YMn6Sn2Si2Ge2 (space group P6/mmm)
functional: MACE-MPA-0 (machine-learned potential)
bulk modulus: 116 GPa

Pd2Au3Ag (space group C2/m)
functional: EAM (force field)
bulk modulus: 167 GPa

zinc-blende cadmium(II) telluride
functional: CHGNet 0.3.0+D3(BJ) (machine-learned potential)
bulk modulus: 32 GPa
experimental value: bulk modulus = 42 GPa (cubic ZnS type, mean cation polyhedral modulus, equals crystal's by symmetry)

Mo<sub>3</sub>AlC<sub>2</sub> (space group P6<sub>3</sub>/mmc, No. 194)
functional: PET-MAD-S 1.6 (machine-learned potential)
bulk modulus: 207 GPa

Ga2AlBi3 (space group I-4m2)
functional: DFT (PBEsol)
bulk modulus: 43 GPa

Hg<sub>2</sub>Zn<sub>3</sub>S<sub>4</sub>Se (space group Imm2, No. 44)
functional: DFT (PBEsol)
bulk modulus: 68 GPa

ordered PdGe<sub>0.25</sub>Si<sub>0.75</sub> (space group Pm, No. 6)
functional: PET-OMat-S (machine-learned potential)
bulk modulus: 137 GPa

In<sub>2</sub>GaAlSb<sub>3</sub>As (space group Pmm2, No. 25)
functional: DFT (LDA)
bulk modulus: 53 GPa

ordered AlP<sub>0.5</sub>As<sub>0.5</sub> (space group R3m, No. 160)
functional: MACE-MPA-0 (machine-learned potential)
bulk modulus: 91 GPa

TiNbFe<sub>4</sub> (space group P6<sub>3</sub>mc, No. 186)
functional: PET-OMat-S (machine-learned potential)
bulk modulus: 120 GPa

defect chalcopyrite cadmium selenogallate
functional: PET-OMAD-S (machine-learned potential)
bulk modulus: 35 GPa
experimental value: bulk modulus = 41.5 GPa (experimental value quoted from Grzechnik et al.)

Al<sub>3</sub>InSb<sub>3</sub>As (space group R3m, No. 160)
functional: DFT (PBE)
bulk modulus: 49 GPa